Calculated properties

## rhombohedral ZrMoN2 (space group R-3m)
DFT (PBE) results
density of states within about 0.2 eV of the Fermi energy: 0.533 states/eV per atom
average band velocity magnitude at EF: 4.810 10⁵ m/s

## Sb2Se2Te, 2D sheet, uniaxial strain of +0.75% in the sheet plane, transverse to the shortest primitive vector
DFT (r2SCAN) results
calculated Eg (direct): 1.210 eV

## monoclinic BiGaO3 (space group C2/m)
DFT (PBEsol) results
CBM effective mass: 0.55 mₑ

## orthorhombic ordered Cd0.8Hg0.2Te (space group Imm2), +1.5% strain applied along the [100] axis
DFT (r2SCAN) results
unit cell dimension a: 4.714 Å
length of lattice vector b: 23.21 Å
c-axis length: 6.488 Å
D_calc: 6.029 g/cc
mean nearest-neighbor separation: 2.842 Å
smallest first-neighbour distance of cadmium: 2.840 Å

## orthorhombic ordered W0.5Mo0.5 (space group Imma)
PET-MAD-S 1.6 (machine-learned potential) results
volume: 15.9 Å3/atom

## tetragonal Na2Zn (space group I4/mcm)
MACE-MPA-0 (machine-learned potential) results
remark: doubtful: it relaxed to a cell whose proportions differ from the given one's by over 8%
bulk modulus B: 14 GPa

## cubic tetramanganese nitride (space group Pm-3m)
DFT (PBEsol) results
remark: doubtful
volume: 10.1 Å3/atom
experiment: volume = 11.57 Å³/atom (diffraction)

## rhombohedral zinc metastannate (space group R3c), (0001) biaxial strain, ε = -3.6%
DFT (PBE) results
unit cell dimension a: 5.157 Å
c-axis length: 14.72 Å
D_calc: 6.821 g/cc
mean nearest-neighbor separation: 2.003 Å
smallest first-neighbour distance of oxygen: 1.993 Å
maximum first-shell bond length around oxygen: 2.295 Å
experiment: unstrained ZnSnO3 (R3c): a = 5.262, c = 14.003 Å (powder)